Formula	Symmetry	System	Method	Remark	Result	expt.
ScTeI	-	freestanding sheet	WC+SOC	-	average electron effective mass 0.70 m₀	-
ordered Al$_{0.5}$In$_{0.5}$N	P$\bar{4}$m2	-	MACE-MPA-0 (machine-learned potential)	-	volume 13 Å3/atom	-
ordered SrTi$_{0.5}$Hf$_{0.5}$O$_{3}$	Amm2	-2% biaxial strain in the (001) plane	PET-OMAD-S+D3(BJ) (machine-learned potential)	-	strain energy 10.55 meV atom⁻¹; mean in-plane stress σ$_{∥}$ (positive = tensile) -6.830 GPa	-
Ga$_{6}$Al$_{2}$NP$_{7}$	Pm	-0.8% biaxial strain in the (100) plane	PBE	-	unit-cell parameter a 9.338 angstrom; unit cell dimension b 3.787 angstrom; lattice parameter c 9.255 angstrom; crystallographic density D$_{x}$ 3.780 g/cc; nearest-neighbor distance averaged over all atoms 2.270 angstrom; smallest first-neighbour distance of phosphorus 2.333 angstrom	-
PtNi$_{5}$	Cmmm	-	PBE	-	longest center-to-vertex distance in the Ni coordination polyhedron 2.583 angstrom	-
LuGaAl$_{2}$O$_{6}$	Cm	-	MACE-MPA-0 (machine-learned potential)	-	volume 11 Å3/atom	-
anti-Ruddlesden-Popper Sr4Sb2O	I4/mmm	-	SevenNet-0 (machine-learned potential)	-	incompressibility 40 GPa	-
SnSi4C5	P3m1	+1.5% biaxial strain in the (0001) plane	GW (G₀W₀@PBEsol)	-	computed E$_{gap}$ 1.7 eV	-
GeSi$_{2}$C$_{2}$	R3m	-	rev-vdW-DF2	-	unit-cell parameter a 2.895 angstrom; lattice parameter c 52.53 angstrom; crystallographic density D$_{x}$ 3.993 g/cc; nearest-neighbor distance averaged over all atoms 1.960 angstrom	-
VCoSi	F$\bar{4}$3m	-	revPBE	-	hole eff. mass (directional harmonic avg.) 0.705 m₀	-
MnIr3	Cmcm	+1% biaxial strain in the (001) plane	PET-OMat-S (machine-learned potential)	-	strain energy 2.782 meV atom⁻¹; mean in-plane stress σ$_{∥}$ (positive = tensile) 2.846 GPa	-
ZrSnS4	-	sheet, +2% uniaxial strain in its plane, at right angles to a shortest lattice vector	LDA	-	VBM depth below vacuum 6.6 eV	-
ordered GaP$_{0.25}$As$_{0.75}$	Pc	-	LDA	doubtful: it includes the strain energy of another functional's geometry	ΔH$_{f}$ -0.3 eV atom⁻¹	-
Sb2Se2Te	R-3m	-0.5% uniaxial strain along [1-100]	PBE+D3(BJ)	-	unit-cell parameter a 4.095 angstrom; lattice parameter c 28.63 angstrom; crystallographic density D$_{x}$ 6.317 g/cc; nearest-neighbor distance averaged over all atoms 2.876 angstrom; smallest first-neighbour distance of tellurium 3.131 angstrom; longest center-to-vertex distance in the Te coordination polyhedron 3.131 angstrom	unstrained Sb2Se2Te (tetradymite type, R-3m): a = 4.105 Å
TiSnAs2Te2	Imm2	-	PBE	doubtful	lattice parameter c 13.91 angstrom	-
LiCrSSe	R3m	-	PET-OMat-S (machine-learned potential)	-	C44 19.88 GPa; Poisson's ratio ν$_{H}$ in the Hill approximation 0.260; longitudinal sound speed in the polycrystalline material 4.885 km s⁻¹; transverse wave speed c$_{T}$ in a polycrystalline solid 2.784 km s⁻¹; Debye temperature (elastic) 356.6 K	-
GeCrTe$_{3}$	R$\bar{3}$	-1% biaxial strain in the (0001) plane	LDA	-	magnetization M 0.6 Bohr magnetons per atom	GeCrTe3 (R-3): net moment 0.6 μB/atom (roughly, at 2 K, by SQUID magnetometry, on a single crystal)
BiSbTe3	-	sheet, +3% biaxial strain in its plane	HSE06@PBE	-	computed E$_{gap}$ 0.9 eV	-
chalcopyrite LiInTe2	I-42d	-	revPBE	-	ΔH$_{f}$ -0.7 eV atom⁻¹	-
CaGa$_{2}$As$_{2}$	R$\bar{3}$m	-2% uniaxial strain along [11-20]	PBE	-	lowest zone-center optical phonon frequency (negative if imaginary) 70.39 cm-1	-
BeZn$_{3}$Hg$_{3}$S$_{7}$	R3m	-	PBE	-	hole eff. mass (directional harmonic avg.) 0.289 m₀	-
Sr$_{2}$MoMnO$_{6}$	P4/mmm	-	PBE	doubtful	density of states within about 0.2 eV of the Fermi energy 0.207 states/eV per atom; degree of spin polarisation around E$_{F}$ -7.51 %; largest local magnetic moment (spin contribution) 3.171 μB	Sr2MoMnO6 (P21/c): ordered moment 4.17 μB (for Mn, 1.8 K, neutron powder diffraction)
Li6PBi	P-6m2	-1.5% biaxial strain in the (0001) plane	PBE0	-	computed E$_{gap}$ 1.2 eV	-
ZnCdIn4O8	F-43m	-	LDA	doubtful: it includes the strain energy of another functional's geometry	ΔH$_{f}$ -1.8 eV atom⁻¹	-
NbReSe$_{3}$Te	P3m1	-	rVV10	-	density of states within about 0.2 eV of the Fermi energy 0.885 states/eV per atom	-
cubic SrTiO3	Pm-3m	+3% biaxial strain in the (001) plane	r2SCAN+D3(BJ)	-	strain energy 24.59 meV atom⁻¹; mean in-plane stress σ$_{∥}$ (positive = tensile) 10.46 GPa	-
FeBiO$_{3}$	R3c	-	TPSS	not the ground state	density of states within about 0.2 eV of the Fermi energy 0.555 states/eV per atom; degree of spin polarisation around E$_{F}$ -60.18 %; largest local magnetic moment (spin contribution) 2.880 μB	ordered moment 3.7 μB (perovskite, for Fe, neutron diffraction)
MoVSe$_{4}$	P$\bar{6}$m2	-1.5% biaxial strain in the (0001) plane	rev-vdW-DF2	-	unit-cell parameter a 3.259 angstrom; lattice parameter c 12.90 angstrom; crystallographic density D$_{x}$ 6.476 g/cc; nearest-neighbor distance averaged over all atoms 2.503 angstrom; smallest first-neighbour distance of selenium 2.476 angstrom; longest center-to-vertex distance in the Se coordination polyhedron 2.531 angstrom	-
Mg$_{2}$CaHgO$_{4}$	R3m	-	SevenNet-l3i5 (machine-learned potential)	-	volume 12 Å3/atom	-
WVSe4	P-6m2	-2.25% uniaxial strain along [1-100], other dimensions held	PBE+D3(BJ)	-	density of states within about 0.2 eV of the Fermi energy 0.276 states/eV per atom; degree of spin polarisation around E$_{F}$ -21.49 %; largest local magnetic moment (spin contribution) 0.804 μB; strain energy 5.734 meV atom⁻¹; uniaxial tensile stress (negative in compression) -4.124 GPa	-
InGaO3	R3c	-	PBE	-	crystallographic density D$_{x}$ 6.705 g/cc; nearest-neighbor distance averaged over all atoms 2.001 angstrom; unit-cell parameter a 5.330 angstrom; lattice parameter c 14.04 angstrom; average of the 6 shortest interatomic distances from the Ga site 2.057 angstrom	-
FeRh2O4	I41/amd	-	PBE+U	-	magnetization M 0.6 Bohr magnetons per atom	-